Calculated properties

formula	symmetry	system	theory	average volume per atom [Å3/atom]	expt.
rhombohedral Co4GeSi3	R3	at 2.5 GPa	r2SCAN meta-GGA	10.9	-
bcc Fe	-	+4.5% isotropic strain within the (111) plane	GGA-PBEsol	11.5	unstrained Fe (Im-3m): volume = 11.78 Å³/atom (diffraction)
LiBS2	R3m	at 6 GPa	SevenNet-l3i5 (machine-learned potential)	13.6	-
monoclinic Ti2Ni2GeSi3	Pm	+2% axial strain in the [100] direction	GGA-PBE	14.2	-
trigonal In2PAs	P3m1	-	r²SCAN+D3(BJ)	26.6	-
rock-salt TiC	Fm-3m	-	GGA-PBEsol	9.9	volume = 10.13 Å³/atom (diffraction)
CaPt5	P6/mmm	-	GGA-PBEsol	17.8	-
orthorhombic ThGa	Cmcm	-	r²SCAN+SOC	25.7	ThGa (Pnma): volume = 25.58 Å³/atom (diffraction)